First-principles data

K3P (space group P6_3/mmc), +5.4% shear strain between [1-100] and [0001] / DFT-LDA / calculated smallest direct gap: 0.474 eV
MnFePt6 (space group P4/mmm), +1% biaxial strain in the (100) plane / DFT (PBEsol) / net magnetization: 1.1 Bohr magnetons per atom
GeSiO4 (space group P2_1), at 6 GPa / DFT (PBEsol) / a: 4.672 Å / b-axis lattice constant: 4.672 Å / lattice parameter c: 6.517 Å / crystal density: 3.845 g/cm³ / average nearest-neighbor distance: 1.664 Å / shortest Si nearest-neighbour distance: 1.619 Å
ZrVP (space group Pnma), -1.5% biaxial strain in the (100) plane, other dimensions held / r2SCAN meta-GGA / average nearest-neighbor distance: 2.491 Å / shortest V nearest-neighbour distance: 2.411 Å / first-shell V bond distance (max.): 2.585 Å
Sc3InN4 (space group Cmmm), +2% uniaxial strain along [001], other dimensions held / revPBE / directionally averaged hole effective mass (harmonic mean): 0.415 m_0
WMoSe2Te2 (space group Cm) / GLLB-SC (remark: doubtful) / directionally averaged hole effective mass (harmonic mean): 1.576 m_0
TiMoS4 (space group P-6m2) / GFN1-xTB (tight binding) (remark: doubtful: it relaxed to a cell whose proportions differ from the given one's by over 8%) / calculated smallest direct gap: 0.420 eV
PbSi2C3 (space group P3m1) / r2SCAN meta-GGA / calculated smallest direct gap: 0.969 eV
H (space group Cmmm) / GW (G0W0 from LDA) / calculated E_gap: 14.1 eV [measured: H2 (P63/mmc): band gap 14.5 eV (vacuum-ultraviolet absorption)]
BiTaC2 (space group P6_3mc), on the lattice of BiVC2 / DFT (PBE) / directionally averaged hole effective mass (harmonic mean): 0.353 m_0
K4PbI6 (space group Pbam), +3% uniaxial strain along [001], other dimensions held / HSE06@PBE / calculated E_gap: 3.7 eV
ZrWMo2Se2Te6 (space group Pm), at 8 GPa / rev-vdW-DF2 / electronic DOS in a window of about ±0.4 eV centered on the Fermi energy: 0.425 states/eV per atom
NbW2MoS8 (space group P3m1), at 4 GPa / GFN1-xTB (tight binding) / mean atomic volume: 16 Å^3/atom
B2 CoFe / DFT (PBEsol) / net magnetization: 2.2 Bohr magnetons per atom [measured: saturation moment per atom 2.42 μB (magnetization)]
CrPdGe (space group Pnma) / DFT (PBE) / maximum atom-resolved spin moment: 3.190 Bohr magnetons
Mn (space group Im-3m), at 9 GPa / SCAN (remark: doubtful) / net magnetization: 0.9 Bohr magnetons per atom
MgZnSe2 (space group R3m) / DFT (PBEsol) / lowest optical phonon frequency at Γ (imaginary shown as negative): 49.69 cm⁻¹
H2SnMoO6 (space group R-3) / SevenNet-l3i5 (machine-learned potential) (remark: without LO-TO splitting) / ω_max(Γ): 1268 cm⁻¹
MgGa2N2F2 (space group F-43m) / HSE06@PBE / calculated E_gap: 1.4 eV
FePtNi6 (space group P4/mmm), +3% uniaxial strain along [100] / EAM (force field) / E(ε) − E(0): 3.619 meV/atom / σ_uniaxial (tensile > 0): 3.546 GPa
tetragonal HfO2, +3% biaxial strain in the (001) plane / SevenNet-0 (machine-learned potential) / mean atomic volume: 12 Å^3/atom [measured: unstrained HfO2 (P21/c): volume 11.53 Å³/atom (diffraction)]
GaTe, sheet / PBE0@PBE / valence band maximum below the vacuum level: 5.6 eV
ScGa2AlN4 (space group P3m1), at 16 GPa / HSE06 hybrid DFT / calculated smallest direct gap: 4.173 eV
HgZn2SeTe2 (space group P3m1) / r2SCAN meta-GGA / electron band mass: 0.05 m_0